VMoSi4 (Cmmm) | PBEsol | ΔH_f: -0.56 eV per atom
trigonal ordered InSe0.75S0.25 (#156) | PBEsol+D3 | ΔH_f: -0.52 eV per atom
LaHfNO2 (Imma) | SevenNet-l3i5 (machine-learned potential) | ΔH_f: -2.83 eV per atom
indium monoselenide (InSe), isolated sheet, uniaxial Δa/a_0 = +4% at fixed transverse dimensions, with a the shortest lattice vector | rSCAN | calculated band gap: 1.75 eV
tetragonal NaFeNb2O6 (#123), under 5 GPa pressure | PBEsol (remark: doubtful: the cells may be in different spin or electronic states, so their differences needn't come from the stated change) | magnetic moment per atom: 0.33 Bohr magnetons per atom
AuAlAsBr (R3m) | PBE | lowest zone-center optical phonon frequency (negative if imaginary): -37.50 cm^-1
Ba2FeTaO6 (Fm-3m) | optB88-vdW | magnetic moment per atom: 0.50 Bohr magnetons per atom
tetragonal RuRhAl2 (#123), -2% [110] uniaxial strain | PW91 | electronic DOS in a window of about ±0.2 eV centered on the Fermi energy: 0.418 states/eV per atom | average Fermi velocity: 5.393 10⁵ m/s
hexagonal silica (SiO2) (#180), (11-20)-plane biaxial strain: +1% | PET-MAD-S 1.6 (machine-learned potential) | cell volume per atom: 13.8 Å³ per atom; vs observed: unstrained SiO2 (P6222): volume = 13.23 Å³/atom (diffraction)
monoclinic VMo3S6Se2 (#6) | PBE+D3(BJ) | electronic DOS in a window of about ±0.4 eV centered on the Fermi energy: 0.259 states/eV per atom
orthorhombic ordered Ge0.5Sn0.5O2 (#31) | r2SCAN (remark: doubtful: it includes the strain energy of another functional's geometry) | ΔH_f: -1.86 eV per atom
tetragonal Fe6PdNi (#123), -4.5% biaxial strain parallel to (001), zero out-of-plane strain | optB88-vdW | electronic DOS in a window of about ±0.2 eV centered on the Fermi energy: 1.249 states/eV per atom | spin polarisation in the vicinity of the Fermi level: -25.02 % | highest spin magnetic moment among all atomic sites: 2.362 μB
Sc2SeTe2, isolated sheet | PBEsol | lattice constant a: 3.941 Å | mean nearest-neighbor separation: 2.810 Å | vertical distance between the top and bottom atoms: 6.631 Å
orthorhombic TiMo2ReS8 (#25), (010)-plane biaxial strain: -0.5% | PBE+D3(BJ) | cell volume per atom: 16.9 Å³ per atom
hafnium nickel tin half-Heusler, -3% [111] uniaxial strain | PET-MAD-S 1.6 (machine-learned potential) | E(ε) − E(0): 10.10 meV per atom | uniaxial stress (tension positive): -5.896 GPa
trigonal WSSe (#164), +1.2% [1-100] uniaxial strain | PBE+D3(BJ) | mean lateral strain ε_lat: -0.197 %
GdN (Fm-3m), at 4 GPa | PBEsol | cell volume per atom: 14.6 Å³ per atom; vs observed: GdN (Fm-3m) at ambient pressure: volume = 15.62 Å³/atom (diffraction)
rhombohedral CuAlAsI (#160) | PBE+D2 | electronic DOS in a window of about ±0.2 eV centered on the Fermi energy: 0.355 states/eV per atom | average Fermi velocity: 7.244 10⁵ m/s
NaCl-type tin monosulfide | rev-vdW-DF2 | cell volume per atom: 24.5 Å³ per atom; vs observed: volume = 24.39 Å³/atom (diffraction)
hexagonal MoRh3 (#194), at the lattice parameters of MoCo3 | PBE | mean nearest-neighbor separation: 2.517 Å | average nearest-neighbor distance at the 12-coordinate Rh site: 2.535 Å
orthorhombic LiCH3O3 (#33), under 1 GPa pressure | HSE06@PBE | calculated lowest direct band-gap energy E_dir: 7.305 eV
spinel cadmium indium selenide | WC (remark: doubtful: it includes the strain energy of another functional's geometry) | ΔH_f: -0.54 eV per atom
trigonal ordered AlP0.5As0.5 (#156), (0001)-plane biaxial strain: +1% | r2SCAN | static ε_r: 10.0
monoclinic HfTaSe4 (#12), (001)-plane biaxial strain: -1% | PBE+D3(BJ) | longest Hf bond length in the first coordination shell: 2.653 Å | out-of-plane strain normal to (001): 0.623 %
Ge5Si (P3m1), at 0.5 GPa | PBE (remark: doubtful: the gap is so narrow that the bands may be crossed or inverted) | calculated band gap: 0.06 eV
monoclinic ordered Hf0.5Ti0.5O2 (#7) | PBE | lowest zone-center optical phonon frequency (negative if imaginary): 122.2 cm^-1 | mean electronic dielectric constant ε_∞: 5.851 | orientationally averaged refractive index in the long-wavelength limit: 2.419; vs observed: Hf0.5Ti0.5O2 (orthorhombic, Pbcn): refractive index = 2.08 (film, at 550 nm, as deposited, XPS Hf:Ti 0.48:0.52)
GeSb2S2Te2, isolated sheet | PBEsol | mean nearest-neighbor separation: 2.792 Å | vertical distance between the top and bottom atoms: 10.30 Å | lattice constant a: 4.014 Å | average nearest-neighbor distance at the 6-coordinate Sb site: 2.847 Å
BaSrTi2O6 (Amm2) | PBEsol | lowest zone-center optical phonon frequency (negative if imaginary): -47.92 cm^-1
rhombohedral PZT 50/50 (Pb2ZrTiO6) (#160), (0001)-plane biaxial strain: +1.6% | PBEsol | out-of-plane strain normal to (0001): -1.218 %
tetragonal Li2LuCl5 (#87), -2.25% strain along the [110] axis, no transverse cell relaxation | HSE06@PBE | calculated lowest direct band-gap energy E_dir: 6.367 eV
Sn3SiO8 (P2/m) | GLLB-SC | electron effective mass: 0.29 mₑ
PbPtCo2O4 (P2/m) | PBE | ΔH_f: -0.81 eV per atom